Task: estimate the PBE0 result for CdCu2O4Si (space group C2/m).
Answer: average volume per atom 11.6 Å³/atom

Task: estimate the MS-B86bl result for CuF6Ge (space group P-1).
Answer: highest spin moment of any atom 0.808 μB

Task: estimate the DFT (PBEsol) result for AsCu3Te4 (space group I-42m) ([100] axis strained uniaxially by -2%) (remark: without LO-TO splitting).
Answer: highest phonon wavenumber at q = 0 (without LO–TO splitting) 198 1/cm

Task: estimate the LAK result for ordered ZrS0.5Se1.5 (space group P1).
Answer: computed band-gap energy 0.86 eV

Task: estimate the HSEsol result for Au2InSb (space group R-3m) ([1-100] axis strained uniaxially by +2.4%).
Answer: average volume per atom 22.1 Å³/atom

Q: What does DFT (r2SCAN) give for rhombohedral germanium telluride (pressure: 0.5 GPa)?
A: The average volume per atom is 27.5 Å³/atom.
In experiments on GeTe (Fm-3m) at ambient pressure, the volume is 27.27 Å³/atom (diffraction).

Task: estimate the DFT (r2SCAN) result for GeV7 (space group Pm-3) (remark: without LO-TO splitting).
Answer: highest phonon wavenumber at q = 0 (without LO–TO splitting) 327 1/cm

Task: estimate the r2SCAN+SOC result for CN2Nb2Ta2 (space group Imm2).
Answer: ΔEf -0.95 eV/atom

Q: What does hybrid DFT (HSE06) give for CsClF6 (space group R-3m)?
A: The ΔEf is -1.10 eV/atom.

Task: estimate the HSE12s result for Mg2OS3Zr (space group Cm).
Answer: average volume per atom 21.2 Å³/atom

Task: estimate the DFT-LDA result for CdHg3O4 (space group Pm) (+1% biaxial strain in the (010) plane).
Answer: average volume per atom 14.9 Å³/atom

Task: estimate the DFT (r2SCAN) result for Sr2IrNiO6 (space group I4/m) (remark: without LO-TO splitting).
Answer: highest phonon wavenumber at q = 0 (without LO–TO splitting) 746 1/cm